Simulation summary

r²SCAN predicts that Ni5CuSb2 [R-3m] has an E_form of -0.06 eV per atom.
TM predicts that Hf2IrNi2Sc2Zn [R-3m] (2 + 2 superlattice) has an electronic DOS in a window of about ±0.4 eV centered on the Fermi energy of 0.730 states/eV per atom.
SOGGA predicts that Ag2FeNiZn4 [P4/mmm] has a theoretical band-gap energy of 0.00 eV.
r²SCAN predicts that Al2CoIr [P4/mmm] (1 + 1 superlattice) has a total magnetic moment per atom of 0.09 μB per atom.
r²SCAN gives AgSbSe [Pnma] an E_form of -0.13 eV per atom.
PET-OMat-S (machine-learned potential) gives VFeNi2 [P4/mmm] a shear modulus (VRH average) of 106.8 GPa, a Young's modulus E in the Hill approximation of 264.1 GPa, an elastic stiffness coefficient c11 of 235.0 GPa, an elastic stiffness coefficient c12 of 119.7 GPa, an elastic stiffness coefficient c13 of 124.0 GPa and an elastic stiffness coefficient c33 of 306.5 GPa.
MACE-MPA-0+D3(BJ) (machine-learned potential) gives CsGdSe2 [R-3m] an E_form of -1.80 eV per atom.
PBEsol predicts that LiCuGeSe3 [P1] (1 + 1 superlattice) has an average bond length from Li to its 4 closest atoms of 2.484 Å.
r2SCAN+SOC gives Au2CdSc4Tl [P4/mmm] (2 + 2 superlattice) an average volume per atom of 20.8 A^3/atom.
When CuAsS (Pnma) is measured, the volume is 19.35 Å³/atom (298 K, diffraction). r²SCAN gives lautite (CuAsS) [Pnma] an average volume per atom of 19.3 A^3/atom.
PBEsol predicts that Ag8Bi2InSb [P-4m2] (1 + 1 superlattice) has an average volume per atom of 20.2 A^3/atom.
HSE06+D3 gives ordered GaTe0.25Se0.25S0.5 [P3m1] (2 + 2 superlattice) a theoretical band-gap energy of 1.12 eV.
PET-MAD-S 1.6 (machine-learned potential) gives Y2Ag2SiGe [P-6m2] (1 + 1 superlattice) a shear modulus (VRH average) of 46.17 GPa, a Young's modulus E in the Hill approximation of 117.0 GPa, a highest phonon frequency at q = 0 for the cell used in the calculation of 288.0 cm-1, a VRH Poisson's ratio of 0.267, a longitudinal sound speed in the polycrystalline material of 4.718 km/s and a polycrystalline transverse sound velocity of 2.662 km/s.
PBEsol predicts that Cu2InSn [P-6m2] (1 + 1 superlattice) has a polycrystalline transverse sound velocity of 2.016 km/s and a ΘD (elastic) of 256.4 K.
PBEsol gives ordered LuTa0.5Nb0.5O4 [P-1] (2 + 2 superlattice) a theoretical band-gap energy of 3.61 eV.
PBEsol+SOC predicts that ScTiGe [P4/nmm] has an electronic DOS in a window of about ±0.4 eV centered on the Fermi energy of 0.905 states/eV per atom.
r²SCAN gives As2BaZr [P6_3/mmc] a unit cell dimension a of 4.088 Å, a c-axis lattice parameter of 14.82 Å, a crystallographic density Dx of 5.860 g cm⁻³, a mean nearest-neighbour distance of 2.901 Å and an average bond length from Ba to its 6 closest atoms of 3.242 Å.
r2SCAN+SOC predicts that Pt2Sc3 [P-3m1] has an average volume per atom of 20.2 A^3/atom.
rSCAN predicts that Ca2MgH6 [P-3m1] has a harmonic mean of the directional hole effective masses of 0.416 mₑ.
PBEsol gives Hg2MgSSe4TeZn3 [Cm] (1 + 1 superlattice) an E_form of -0.53 eV per atom.
HSE06 gives GeZr [Pnma] an average volume per atom of 18.6 A^3/atom.
PET-MAD-S 1.6 (machine-learned potential) gives AlCdPd2 [Fm-3m] a VRH Poisson's ratio of 0.416, a longitudinal sound speed in the polycrystalline material of 4.286 km/s, a polycrystalline transverse sound velocity of 1.622 km/s and a ΘD (elastic) of 218.9 K.
r²SCAN gives Ba4PPb [P4/mmm] an E_form of -0.85 eV per atom.
LDA gives HfIrSi [Pnma] an electronic DOS in a window of about ±0.4 eV centered on the Fermi energy of 0.512 states/eV per atom.